DFT results

Formula; Space group; Case; Functional; Remark; Result; observed
GeTi₂O₆; C2; -; GGA-PBEsol; doubtful; CBM effective mass 1.85 m_e; -
LuAl3O6; R3; -; GGA-PBEsol; -; static relative permittivity 12.8; -
GdZnPO; R3̄m; +1% uniaxial strain along [1-100]; MACE-MPA-0 (machine-learned potential); -; volume per atom 17.2 Å³ per atom; -
Ni2AgSn; Fm-3m; -; r2SCAN meta-GGA; -; volume per atom 14.3 Å³ per atom; -
BaTiTe₃; P6₃/mmc; +1% biaxial strain in the (0001) plane; r2SCAN meta-GGA; -; "lattice parameter a 7.765 Å; lattice parameter c 6.333 Å; ρ_calc 5.705 g/cm3; mean nearest-neighbour (NN) spacing 2.995 Å; shortest bond length from Te to its first coordination sphere 2.781 Å; maximum first-shell bond length around tellurium 2.781 Å"; -
Sc₂AlN₃; Imm2; on the lattice of In2AlN3; LAK; -; hole effective mass (harmonic mean over directions) 2.198 m_e; -
TiO2-II; Pbcn; +2% biaxial strain in the (100) plane, other dimensions held; DFT-LDA; -; "mean nearest-neighbour (NN) spacing 1.879 Å; shortest bond length from O to its first coordination sphere 1.879 Å; maximum first-shell bond length around oxygen 2.090 Å"; -
ScSbSeTe2; -; sheet; GGA-PBEsol; -; hole effective mass (harmonic mean over directions) 0.377 m_e; -
SbNbC₂; -; 2D sheet, +1.2% uniaxial strain in its plane, at right angles to a shortest lattice vector; GGA-PBE; doubtful; conduction band minimum below the vacuum level 5.12 eV; -
Fe₃ZnN; Pm3̄m; -; GGA-PBE; doubtful; volume per atom 10.7 Å³ per atom; -
GeBi₂Sb₂Te₇; P3m1; +1.5% biaxial strain in the (0001) plane; HSE06@PBE; doubtful: the step to a band edge, which was taken from another method's bands, may not hold here; computed E_gap 0.37 eV; -
Mg₂TiGeO₆; R3; -; r2SCAN meta-GGA; -; "lattice parameter a 5.009 Å; lattice parameter c 13.75 Å; ρ_calc 4.418 g/cm3; mean nearest-neighbour (NN) spacing 1.903 Å; shortest bond length from Ti to its first coordination sphere 1.891 Å; maximum first-shell bond length around titanium 2.065 Å"; -
Zn2ScAl3O8; R-3m; +0.8% biaxial strain in the (0001) plane; rigid-ion Morse (force field); -; "strain energy per atom 1.536 meV per atom; avg. in-plane stress (+ = tension) 3.046 GPa"; -
Eu2SeTe; P4/mmm; -; MACE-MPA-0 (machine-learned potential); -; volume per atom 31.9 Å³ per atom; -
RbPbCl3; Pm-3m; at 2 GPa; PET-OMat-S (machine-learned potential); -; min. optical phonon freq. at Γ (imag. as negative) -38.64 cm⁻¹; -
In₅Al₂SbAs₆; Imm2; -; DFT-LDA; -; computed E_gap 0.00 eV; -
bcc Ta; -; -; GGA-PBEsol; -; bulk elastic modulus 209 GPa; bulk modulus = 194 GPa (bcc, isothermal, Birch-Murnaghan fit, static compression)
Al₂AsSb; Cm; +0.8% biaxial strain in the (100) plane; PET-OMat-S (machine-learned potential); -; volume per atom 27.1 Å³ per atom; -
Al₅InGa₂Sb₂As₆; Pm; -; PBE+rVV10L; -; hole effective mass (harmonic mean over directions) 0.291 m_e; -
CrF2; P21/c; +2.4% biaxial strain in the (100) plane; LDA (VWN)+U; -; net magnetic moment μ 1.33 μB/atom; -
Ba3In2O6; I4/mmm; -; GGA-PBEsol; -; CBM effective mass 0.31 m_e; -
W4Mo; C2/m; +1.6% biaxial strain in the (100) plane; GGA-PBEsol; -; "maximum first-shell bond length around molybdenum 2.780 Å; (100) out-of-plane strain -1.279 %"; -
CoO; P63/mmc; -; GGA-PBEsol; -; "average DOS within approximately ±0.2 eV of the Fermi level 1.177 states/eV per atom; mean Fermi velocity ⟨v_F⟩ 1.549 10⁵ m/s; maximum local spin moment 2.311 μ_B"; CoO (NaCl type): ordered moment = 3.8 μB (for Co, low temperature, type 2 structure, moment 11.5 deg from [001], neutron diffraction)
HfZrC₂; R3̄m; -3.6% uniaxial strain along [1-100]; GGA-PBE; -; "lattice parameter c 16.34 Å; ρ_calc 9.722 g/cm3; mean nearest-neighbour (NN) spacing 2.291 Å; shortest bond length from Zr to its first coordination sphere 2.309 Å; maximum first-shell bond length around zirconium 2.349 Å; mean ε_trans 0.814 %"; -
fcc Cu; -; at 16 GPa; PBE+D3(BJ); -; volume per atom 10.4 Å³ per atom; Cu (Fm-3m) at ambient pressure: volume = 11.50 Å³/atom (diffraction)
C₃Si; P4̄m2; +2% biaxial strain in the (001) plane; GGA-PBEsol; -; (001) out-of-plane strain -0.848 %; -
Sr₂MnTl₂O₆; I4/mmm; -; PBE+U; -; "lattice parameter a 3.843 Å; lattice parameter c 22.38 Å"; -
PbHgS₂; P3m1; -; GGA-PBE; -; hole effective mass (harmonic mean over directions) 0.738 m_e; -
HfZrSe4; -; sheet, +1.5% uniaxial strain along a shortest lattice vector; CHGNet 0.3.0+D3(BJ) (machine-learned potential); -; "strain energy per atom 0.670 meV per atom; in-plane uniaxial stress (+ tensile, − compressive) 0.346 N/m"; -
hcp Co; -; -1.5% biaxial strain in the (0001) plane; SevenNet-l3i5 (machine-learned potential); -; "strain energy per atom 2.925 meV per atom; avg. in-plane stress (+ = tension) -2.788 GPa"; -
MgCdCl₄; -; 2D sheet; GGA-PBE; -; computed direct band gap 4.340 eV; -
rutile VO2; P42/mnm; +2% uniaxial strain along [100], other dimensions held; DFT-LDA; -; "average DOS within approximately ±0.2 eV of the Fermi level 0.681 states/eV per atom; electron spin polarization in an energy window around E_F 46.09 %; maximum local spin moment 0.841 μ_B"; -